| crystal | symmetry | system | method | remark | result | experiment |
|---|---|---|---|---|---|---|
| Mn3TiS6 | R3 | T/K = 300 | r2SCAN | metallic, and in good metals electrons carry most of the heat; the lattice part leaves out scattering by electrons, so may be too high | lattice thermal conductivity (a) 2.7 W/(m K); lattice thermal conductivity (b) 2.7 W/(m K); lattice thermal conductivity (c) 3.6 W/(m K) | - |
| Tm2OS2 | P2_1/c | T/K = 600 | r2SCAN | - | lattice thermal conductivity (a) 1.8 W/(m K); lattice thermal conductivity (b) 2.2 W/(m K); lattice thermal conductivity (c) 2.0 W/(m K) | - |
| GaNbO4 (gallium niobate) | C2/m | T/K = 300 | r2SCAN | - | lattice thermal conductivity (a) 7.7 W/(m K); lattice thermal conductivity (b) 11 W/(m K); lattice thermal conductivity (c) 8.7 W/(m K) | - |
| NaBa3NbO6 | R-3c | T/K = 600 | r2SCAN | - | lattice thermal conductivity (a) 1.6 W/(m K); lattice thermal conductivity (b) 1.6 W/(m K); lattice thermal conductivity (c) 1.9 W/(m K) | - |
| CuGaTeS | Cc | T/K = 300 | r2SCAN | - | lattice thermal conductivity (a) 8.0 W/(m K); lattice thermal conductivity (b) 7.1 W/(m K); lattice thermal conductivity (c) 8.6 W/(m K) | - |
| Dy2O2(CN2) | P-3m1 | at 600 K | r2SCAN | - | lattice thermal conductivity (a) 4.9 W/(m K); lattice thermal conductivity (b) 4.9 W/(m K); lattice thermal conductivity (c) 3.0 W/(m K) | - |
| Ba3CoRu2O9 | P-3m1 | T/K = 600 | r²SCAN+U | - | lattice thermal conductivity 3.3 W/(m K); isotopically pure lattice thermal conductivity 3.3 W/(m K); lattice thermal conductivity in 100 nm grains 2.7 W/(m K); lattice thermal diffusivity 1.1 mm²/s; isochoric heat capacity 3.00 MJ/(m³ K); heat capacity weighted anharmonic linewidth percent of frequency 3.8 | - |
| double perovskite Ca2GaTaO6 | - | T/K = 600 | r2SCAN | - | lattice thermal conductivity 3.2 W/(m K); isotopically pure lattice thermal conductivity 3.2 W/(m K); lattice thermal conductivity in 100 nm grains 2.8 W/(m K); lattice thermal diffusivity 0.94 mm²/s; isochoric heat capacity 3.37 MJ/(m³ K); heat capacity weighted anharmonic linewidth percent of frequency 5.0 | - |
| Ga2Si2O7 | P21/c | at 300 K | r2SCAN | - | lattice thermal conductivity 10 W/(m K); isotopically pure lattice thermal conductivity 10 W/(m K); lattice thermal conductivity in 100 nm grains 5.6 W/(m K); lattice thermal diffusivity 4.1 mm²/s; isochoric heat capacity 2.48 MJ/(m³ K); heat capacity weighted anharmonic linewidth percent of frequency 1.5 | - |
| Ca5GeBr12 | C2/m | T/K = 300 | r²SCAN+rVV10 | - | lattice thermal conductivity 1.6 W/(m K); isotopically pure lattice thermal conductivity 1.7 W/(m K); lattice thermal conductivity in 100 nm grains 1.3 W/(m K); lattice thermal diffusivity 1.3 mm²/s; isochoric heat capacity 1.26 MJ/(m³ K); heat capacity weighted anharmonic linewidth percent of frequency 3.1 | - |
| LaMgB3O7 | Cmme | T/K = 300 | r2SCAN | - | lattice thermal conductivity (a) 10 W/(m K); lattice thermal conductivity (b) 11 W/(m K); lattice thermal conductivity (c) 9.0 W/(m K) | - |
| CuAsS2 | Pnma | T/K = 300 | r²SCAN+rVV10 | - | lattice thermal conductivity 2.9 W/(m K); isotopically pure lattice thermal conductivity 2.9 W/(m K); lattice thermal conductivity in 100 nm grains 2.0 W/(m K); lattice thermal diffusivity 1.5 mm²/s; isochoric heat capacity 2.01 MJ/(m³ K); heat capacity weighted anharmonic linewidth percent of frequency 4.2 | - |
| Y2SeS2 | Immm | T/K = 300 | r²SCAN+rVV10 | - | lattice thermal conductivity (a) 12 W/(m K); lattice thermal conductivity (b) 8.4 W/(m K); lattice thermal conductivity (c) 5.5 W/(m K) | - |
| TiSnS3 | Pnma | T/K = 300 | r²SCAN+rVV10 | - | lattice thermal conductivity 1.5 W/(m K); isotopically pure lattice thermal conductivity 1.5 W/(m K); lattice thermal conductivity in 100 nm grains 1.2 W/(m K); lattice thermal diffusivity 0.83 mm²/s; isochoric heat capacity 1.76 MJ/(m³ K); heat capacity weighted anharmonic linewidth percent of frequency 6.9 | - |
| ordered Cd0.5Zn0.5Te | P3m1 | T/K = 300 | r²SCAN+rVV10 | - | lattice thermal conductivity 4.8 W/(m K); isotopically pure lattice thermal conductivity 4.9 W/(m K); lattice thermal conductivity in 100 nm grains 2.8 W/(m K); lattice thermal diffusivity 3.8 mm²/s; isochoric heat capacity 1.28 MJ/(m³ K); heat capacity weighted anharmonic linewidth percent of frequency 1.7 | Cd0.5Zn0.5Te (alloy, F-43m): thermal conductivity 2.473 W/(m K) (295 K, photopyroelectric diffusivity and effusivity) |
| BSF | P2_1/m | T/K = 600 | r²SCAN+rVV10 | - | lattice thermal conductivity (b) 7.5 W/(m K) | - |
| Ba2ZnAs2 | Cmc21 | at 300 K | r²SCAN+rVV10 | - | lattice thermal conductivity 1.6 W/(m K); isotopically pure lattice thermal conductivity 1.6 W/(m K); lattice thermal conductivity in 100 nm grains 1.2 W/(m K); lattice thermal diffusivity 1.2 mm²/s; isochoric heat capacity 1.28 MJ/(m³ K); heat capacity weighted anharmonic linewidth percent of frequency 1.8 | - |
| NiRuSbO6 | P-31c | T/K = 300 | r²SCAN+U | - | lattice thermal conductivity 11 W/(m K); isotopically pure lattice thermal conductivity 11 W/(m K); lattice thermal conductivity in 100 nm grains 6.4 W/(m K); lattice thermal diffusivity 4.0 mm²/s; isochoric heat capacity 2.75 MJ/(m³ K); heat capacity weighted anharmonic linewidth percent of frequency 1.1 | - |
| CmTeCl | P4/nmm | T/K = 300 | r²SCAN+rVV10 | - | lattice thermal conductivity (a) 3.9 W/(m K); lattice thermal conductivity (b) 3.9 W/(m K); lattice thermal conductivity (c) 2.5 W/(m K) | - |
| Ni2Te3O8 | C2/c | T/K = 300 | r²SCAN+U | - | lattice thermal conductivity (a) 3.6 W/(m K); lattice thermal conductivity (b) 3.5 W/(m K); lattice thermal conductivity (c) 4.1 W/(m K) | - |
| Li8SiO6 (octalithium silicate) | P6_3cm | T/K = 300 | r2SCAN | - | lattice thermal conductivity 8.7 W/(m K); isotopically pure lattice thermal conductivity 8.8 W/(m K); lattice thermal conductivity in 100 nm grains 6.1 W/(m K); lattice thermal diffusivity 2.7 mm²/s; isochoric heat capacity 3.15 MJ/(m³ K); heat capacity weighted anharmonic linewidth percent of frequency 2.1 | - |
| BaCuInF7 | C2/c | T/K = 300 | r2SCAN | - | lattice thermal conductivity (a) 1.9 W/(m K); lattice thermal conductivity (b) 1.7 W/(m K); lattice thermal conductivity (c) 1.7 W/(m K) | - |
| GdBiO4 | C2/c | T/K = 300 | r2SCAN | - | lattice thermal conductivity (a) 5.6 W/(m K); lattice thermal conductivity (b) 3.6 W/(m K); lattice thermal conductivity (c) 5.0 W/(m K) | - |
| CaFe2O4-type strontium yttrium oxide | - | T/K = 600 | r2SCAN | - | lattice thermal conductivity (a) 1.8 W/(m K); lattice thermal conductivity (b) 3.5 W/(m K); lattice thermal conductivity (c) 1.7 W/(m K) | - |